orthorhombic W$_{2}$BC$_{2}$ (Imm2, #44) by r²SCAN → mass density 14.26 g/cm^3, nearest-neighbor distance averaged over all atoms 1.882 Å, unit cell dimension a 2.844 Å, unit-cell edge length b 3.282 Å, cell length c 10.05 Å, average B nearest-neighbor distance 1.635 Å
monoclinic Li$_{2}$Cu$_{2}$In$_{8}$AsP$_{3}$S$_{8}$ (Pm, #6) by PBEsol → theoretical VBM–CBM gap 0.17 eV
LiHSe (Cc), neutral H vacancy, 72-atom cell, from the pure elements by HSE06 → formation enthalpy 1.15 eV
LiBa2PtO6 (Fm-3m) by r²SCAN → N(E) within ~0.4 eV of E$_{F}$ 0.710 states/eV per atom
monoclinic ZrTi$_{4}$Mn (C2/m, #12) by r²SCAN → shortest interatomic distance 2.416 Å
monoclinic TaMoS$_{2}$Se$_{2}$ (P2/m, #10), 2D form, 2 layers thick by EV93 → N(E) within ~0.2 eV of E$_{F}$ 0.521 states/eV per atom
orthorhombic V$_{12}$Ga$_{3}$Sn (Pmmm, #47), neutral vanadium vacancy defect (Va$_{\mathrm{V}}$) (site 4 of 5), 32-atom cell, chemical potentials of the pure elements by PBEsol → formation enthalpy 1.92 eV
rhombohedral Th$_{3}$Pt$_{4}$ (R$\bar{3}$, #148), neutral Pt vacancy defect (Vac$_{\mathrm{Pt}}$) (site 3 of 3), 28-atom supercell, Th-rich conditions by r2SCAN+D3(BJ) → formation enthalpy 0.40 eV
monoclinic Hf$_{2}$ZrVSe$_{8}$ (P2/m, #10), neutral Hf vacancy defect (Va$_{\mathrm{Hf}}$) (site 1 of 2), 24 atoms per supercell by vdW-DF → N(E) within ~0.4 eV of E$_{F}$ 0.478 states/eV per atom, total magnetic moment per cell 0.023 μ_B, highest spin magnetic moment among all atomic sites 0.458 μ_B
Sc2RuCo (P4/mmm) by r2SCAN-L (remark: doubtful) → average v$_{F}$ 4.526 10⁵ m/s
tetragonal BaCa$_{2}$Mg (110) surface (P4mm, #99), d$_{slab}$ = 8.7 Å by optPBE-vdW → WF 2.81 eV
SnSiGe2 (Pmm2), neutral Sn-on-Si antisite (site 3 of 3), 32-atom cell, from the pure elements by SevenNet-0 (machine-learned potential) → formation enthalpy 0.05 eV
Sr2Cu2SbAs (Imma) by LDA (remark: doubtful: it includes the strain energy of another functional's geometry) → ΔE$_{mix}$ vs. P4/nmm SrCuAs and P4/nmm SrCuSb 8.772 meV/atom
PdAg4Sn, (100) film, about 9 Å thick (on the ordered crystal's own axes) by r²SCAN → theoretical VBM–CBM gap 0.00 eV
In2Ga2N3As (R3m), (11-20) surface, 8.9 Å film by r2SCAN+D3(BJ)-ATM → theoretical lowest direct bandgap 0.265 eV
Ga6PAs5 (R3), neutral P-on-Ga antisite (site 1 of 4), 24-atom cell, from the pure elements by PBEsol+D3 (remark: doubtful: it includes the strain energy of another functional's geometry) → formation enthalpy 2.27 eV
NdP (Fm-3m) by BEEF-vdW → highest spin magnetic moment among all atomic sites 2.911 μ_B [observed: ordered moment 1.83 μB (for Nd, by neutron diffraction, on a powder)]
rhombohedral AgAlS$_{2}$ (11$\bar{2}$0) surface (R$\bar{3}$m, #166), d$_{slab}$ = 12.3 Å by r²SCAN → nearest-neighbor distance averaged over all atoms 2.335 Å, separation of the film's two opposite outermost atomic planes 10.86 Å, shortest interatomic distance 2.266 Å
trigonal CdGa$_{2}$HfO$_{6}$ (P$\bar{3}$m1, #164) by PBEsol → incompressibility 177 GPa
tetragonal PtNi$_{2}$Cu$_{5}$ (100) surface (I4/mmm, #139), d$_{slab}$ = 7.2 Å by LDA → WF 5.11 eV
cubic PuZn$_{2}$ (Fd$\bar{3}$m, #227) by LDA (remark: doubtful: it includes the strain energy of another functional's geometry) → ΔE$_{f}$ -0.20 eV atom⁻¹
rhombohedral Te$_{4}$O$_{9}$ (R$\bar{3}$, #148), substitutional Ag impurity at the Te site (Ag$_{\mathrm{Te}}$) (6-fold site), 1 out of 8 by r2SCAN+D3(BJ) → energy of substitution 7.25 eV
CuAu-type CuInS$_{2}$, substitutional Br impurity at the S site (Br$_{\mathrm{S}}$), 1 out of 16 by SevenNet-l3i5+D3(BJ) (machine-learned potential) → energy of substitution 0.63 eV
monoclinic Cs$_{2}$LaBiSe$_{4}$ (P2/m, #10), substitutional Zn impurity at the Bi site (Zn$_{\mathrm{Bi}}$), 1 out of 4 by PBEsol (remark: doubtful) → total magnetic moment per cell 0.096 μ_B, highest spin magnetic moment among all atomic sites 0.022 μ_B